Simulation summary

* SnSiO4 (space group Cmmm), V_Si^{0}, +1.5% biaxial strain in the (010) plane ({110} in the parent tetragonal cell), 24-atom supercell: GGA-PBEsol total spin magnetic moment of the cell 3.972 μB, largest atomic spin magnetic moment 0.478 μB
* AuCuSn2 (space group P-3m1), Hg substituting for Au, 25% Hg: LAK (remark: doubtful: differences from other cells or methods may come from unequal k-meshes, smearings or other settings) density of electronic states g(E) within roughly 0.4 eV on either side of the Fermi level 0.328 states/eV per atom
* orthorhombic dinickel silicide (010), 7.4 Å thick film: GGA-PBEsol density of electronic states g(E) within roughly 0.2 eV on either side of the Fermi level 0.553 states/eV per atom
* Si3CO8 (space group C2), H_i^{0}, 24-atom simulation cell: PBE0@PBE theoretical energy gap between occupied and unoccupied states 4.248 eV, total spin magnetic moment of the cell 1 μB, largest atomic spin magnetic moment 0.268 μB
* PtCuAl4 (space group P4/mmm), (101) surface, 6.7 Å film: r²SCAN (remark: doubtful: it includes the strain energy of another functional's geometry) γ_surf 1.30 J/m²
* β-AlGaO3 (space group C2/m), (100) surface, 11.8 Å film: HSE06@PBE theoretical min. direct gap 4.739 eV; vs lab value: AlGaO3 (alloy, R-3c): band gap = 6.45 eV (film, XPS energy-loss onset)
* TiNiSi2 (100) (space group Pmn21), 5.7 Å thick film: r2SCAN+rVV10 work function 4.54 eV
* InGaSSe (space group R3m), sheet, 2 layers: HSE (remark: doubtful) VBM depth below vacuum 6.12 eV
* TaNbP2 (space group Imm2), Nb_Ta^{0}, vs. pure elements, 32 atoms/cell: optB88-vdW (remark: doubtful: it includes the strain energy of another functional's geometry) defect formation enthalpy ΔH_f -0.14 eV
* Zr2CN (space group R-3m): GGA-PBEsol lattice parameter a 3.262 angstrom, unit-cell parameter c 15.99 angstrom
* Ga4Te2SeS (space group Cm): r2SCAN+D3(BJ) hole effective mass m_h* harmonically averaged over directions 0.353 m₀
* Nb3V (100) (space group Pmma), 9.6 Å thick film: GGA-PBE (remark: doubtful: it includes the strain energy of another functional's geometry) γ_surf 2.29 J/m²
* TiNiSi (space group P4/nmm), (100) surface, 9.0 Å film: LDA density of electronic states g(E) within roughly 0.2 eV on either side of the Fermi level 0.940 states/eV per atom
* NaLiTa2O6 (space group R3), Mg substituting for Li, 1 in 4: GGA-PBEsol lattice parameter a 5.347 angstrom, unit-cell parameter c 13.76 angstrom, average distance from the dopant site to its 6 nearest neighbors 2.165 angstrom, relative change in mean atomic volume 0.239 %
* SnSSe (space group Cm), P_Se (site 4 of 4), 1 out of 8: r2SCAN+D3(BJ) (remark: doubtful: it includes the strain energy of another functional's geometry) energy of substitution 2.24 eV
* HfSnO4 (110) (space group I41md), 7.2 Å thick film: r²SCAN ⟨d_NN⟩ 1.998 angstrom, separation of the film's two opposite outermost atomic planes 6.791 angstrom, shortest interatomic distance 1.960 angstrom
* K2WBr6 (space group Fm-3m): r²SCAN (remark: doubtful) density of electronic states g(E) within roughly 0.4 eV on either side of the Fermi level 0.745 states/eV per atom
* YVRu2 (space group P4/mmm): GGA-PBEsol average volume per atom 15.9 Å3/atom
* PdIr3Co6 (space group Pm): GGA-PBEsol theoretical band gap 0.00 eV
* W3MoSeS5Te2 (space group Pm): r2SCAN+D3(BJ) electron effective mass 0.65 m₀
* YP (space group Fm-3m), (001) surface, 16.8 Å film: GGA-PBEsol density of electronic states g(E) within roughly 0.2 eV on either side of the Fermi level 0.102 states/eV per atom
* rhombohedral tungsten disulfide, two-dimensional structure, 4-layer: LDA theoretical min. direct gap 1.734 eV; vs lab value: bulk WS2 (3R, R3m): smallest direct gap = 2.06 eV (77 K, A exciton transition energy, exciton binding not added)
* GeBiSb3Te7 (space group P3m1), V_Te^{0} (site 1 of 7), vs. pure elements, 36 atoms/cell: rev-vdW-DF2 defect formation enthalpy ΔH_f 1.61 eV
* alpha-CdSO4 (space group Pmn21), (100) surface, 9.9 Å film: HSE06@PBE theoretical band gap 4.56 eV